La2GaAl2Ge (P-6m2)
functional: hybrid DFT (HSE06)
D(E) averaged from about 0.2 eV below to about 0.2 eV above E_F: 0.345 states/eV per atom

PbMgS2 (Pmmn), on the lattice of BaMgS2
functional: hybrid DFT (HSE06)
theoretical direct band gap: 2.574 eV

Ba4Fe (Pm-3m)
functional: DFT (LDA)
D(E) averaged from about 0.2 eV below to about 0.2 eV above E_F: 1.505 states/eV per atom
spin polarization around the Fermi energy: -42.35 %
largest single-site spin moment (m_max): 2.435 μ_B

Li3VO4 (I4/mmm)
functional: PET-OMat-S (machine-learned potential)
B_0: 91 GPa

Cl (Cmce), +1.5% uniaxial strain along [100]
functional: GW (G₀W₀@HSE06)
remark: doubtful: the step to a band edge, which was taken from another method's bands, may not hold here
theoretical direct band gap: 7.017 eV

Ni2Si (P63/mmc), on the lattice of Pd2Si
functional: DFT (PBEsol)
D(E) averaged from about 0.2 eV below to about 0.2 eV above E_F: 0.767 states/eV per atom
largest single-site spin moment (m_max): 0.001 μ_B

Bi4Te3 (R-3m)
functional: r2SCAN+D3(BJ)
formation enthalpy: -0.19 eV atom⁻¹

Y2TaN3O (Immm), at 10 GPa
functional: r2SCAN+D3(BJ)
theoretical direct band gap: 0.445 eV

CrRu5 (Cmmm)
functional: DFT (PBEsol)
formation enthalpy: 0.12 eV atom⁻¹

Ti2Co2SiGe (Pm), Pm order with 58% unlike pairs
functional: HSE12s
remark: doubtful: it includes the strain energy of another functional's geometry
E_rel (reference: Pmc21 ordering, 25% unlike pairs): -1.663 meV/atom

MgO4 (P2/m)
functional: r2SCAN+D3(BJ)
remark: doubtful: it includes the strain energy of another functional's geometry
formation enthalpy: -0.76 eV atom⁻¹

Sb4O2S2TeSe (P1)
functional: HSE06+D3
mean atomic volume: 24.0 Å³/atom

ZrMo2Se8 (C2/m)
functional: r2SCAN+D3(BJ)
D(E) averaged from about 0.4 eV below to about 0.4 eV above E_F: 0.505 states/eV per atom

Ir2CoNiAl4 (P4mm)
functional: PET-OMat-S (machine-learned potential)
B_0: 194 GPa

Li2ReCl6 (P-31m), on the lattice of Li2ReBr6
functional: DFT (LDA)
elastic constant C33: 1.18 GPa
elastic constant C44: 1.38 GPa
Poisson's ratio from the Hill-averaged bulk and shear moduli: 0.084

Ba4AsTe2I (I4/mmm)
functional: DFT (PBEsol)
hole effective mass (harmonic mean over directions): 0.437 m₀
Voigt–Reuss–Hill shear modulus: 16.58 GPa
VRH-averaged elastic modulus E: 41.93 GPa
elastic constant C11: 76.02 GPa
elastic constant C12: 8.17 GPa

U2Rh2Sn (P4/mbm), +4.5% biaxial strain in the (001) plane
functional: DFT (PBEsol)
theoretical band-gap energy: 0.00 eV
experimental value: unstrained U2Rh2Sn (P4/mbm): band gap 0 eV (metallic, no gap)

Au3VS3Te (R3m)
functional: DFT (PBEsol)
density ρ: 7.245 g/cm³
mean distance to the closest neighbouring atom: 2.357 Å
lattice parameter a: 8.465 Å
unit cell dimension c: 9.591 Å
mean Au-site bond distance (CN = 6): 2.635 Å

HfTa (Pm-3m), -2.25% biaxial strain in the (001) plane
functional: PET-OMAD-S (machine-learned potential)
lowest zone-center optical phonon frequency (negative if imaginary): 139.0 cm⁻¹

Cs2Ca2AsSb (P4mm)
functional: hybrid DFT (HSE06)
theoretical band-gap energy: 2.36 eV

CaAu2GeS2Se2 (P21212)
functional: M06-2X
theoretical direct band gap: 4.334 eV

Hf2Zr4FeSn2 (Amm2)
functional: MS-PBEl
formation enthalpy: -0.39 eV atom⁻¹

C14H18Br2N2Pd (P-1), at 6 GPa
functional: HSE06+D3(BJ)
theoretical band-gap energy: 3.84 eV

Mo4VN4 (I4/m)
functional: hybrid DFT (HSE06)
remark: doubtful: it includes the strain energy of another functional's geometry
formation enthalpy: -0.38 eV atom⁻¹